We ran PBEsol on delafossite CuAlO2 (space group R-3m) (+0.8% biaxial strain in the (0001) plane) and found that its lowest q = 0 optical phonon frequency ν_opt (minus sign if imaginary) is 152.5 cm^-1, its mean high-frequency relative permittivity is 5.599, its directionally averaged long-wavelength refractive index is 2.366 and its n_e − n_o is -0.340. When unstrained CuAlO2 (R-3m) is measured, the electronic permittivity is 3.6 (single crystal, along c, refractive index from interference fringes).
We ran PBEsol on Ba2HfTiO6 (space group Fm-3m) and found that its mass density is 7.372 g/cm^3, its mean nearest-neighbour (NN) spacing is 2.173 angstrom, its cell length a is 8.133 angstrom and its mean bond length between the Hf site and its 6 nearest neighbours is 2.081 angstrom.
When monoclinic ordered CdS0.5Se0.5 (space group C2/m) is calculated with MACE-MPA-0 (machine-learned potential), the formation energy is -0.50 eV per atom.
When orthorhombic GeO6Si2 (space group C222) (+2.4% biaxial strain in the (100) plane) is calculated with MACE-MPA-0 (machine-learned potential), the volume is 15.2 Å³/atom.
We ran PBE on tetragonal Cr2MoO9 (space group P4/mmm) and found that its mass density is 3.775 g/cm^3, its mean nearest-neighbour (NN) spacing is 1.830 angstrom, its cell length a is 3.706 angstrom, its c-axis length is 11.02 angstrom and its mean bond length between the Cr site and its 6 nearest neighbours is 1.834 angstrom.
When hexagonal PtS2Te2W (space group P-6m2) is calculated with PBE+D3(BJ), the D(E) averaged from about 0.2 eV below to about 0.2 eV above E_F is 0.549 states/eV per atom.
We ran PBEsol on rhombohedral C2SiZr (space group R3m) (at 2.5 GPa) and found that its directional harmonic mean hole mass ⟨1/m_h*⟩⁻¹ is 0.872 m_e.
We ran PBEsol on NaMgSb (space group P4/nmm) and found that its calculated E_g is 1.03 eV.
When orthorhombic indium tantalate (InTaO4) (space group Cmmm) (-1% biaxial strain in the (100) plane) is calculated with PBE, the static relative permittivity is 55.7.
When beta-copper(I) tetraiodomercurate(II) (space group I-42m) (-1.2% uniaxial strain along [110]) is calculated with LDA (remark: doubtful: the gap is so narrow that the bands may be inverted), the average electron effective mass is 0.10 m_e.
We ran SevenNet-l3i5 (machine-learned potential) on NbAs2 (space group I4/mmm) (remark: doubtful: it relaxed to a cell whose proportions differ from the given one's by over 8%) and found that its volume is 18.2 Å³/atom. Experiment gives NbAs2 (C2/m) a volume of 18.01 Å³/atom (295 K, diffraction).
We ran HSE06 on rhombohedral As2Ge2STe4 (space group R3m) (+2% biaxial strain in the (0001) plane) and found that its calculated E_g (direct) is 0.662 eV.
When 4H-tin disulfide is calculated with PBE0@PBE, the calculated E_g (direct) is 2.884 eV. In experiments on SnS2 (CdI2 type (C6), P-3m1), the smallest direct gap is 2.88 eV (direct transition, optical absorption).
When tetragonal FeMnNi6 (space group P4/mmm) is calculated with PBEsol (remark: without LO-TO splitting), the highest-frequency Γ mode without LO–TO splitting is 294 cm^-1.
When orthorhombic ordered InCl0.5I0.5 (space group Amm2) is calculated with GW (G0W0@PBE), the calculated E_g (direct) is 2.007 eV.
We ran PBEsol on monoclinic AlGaIn2OS5 (space group Cm) (-1.2% uniaxial strain along [010]) and found that its calculated E_g is 0.60 eV.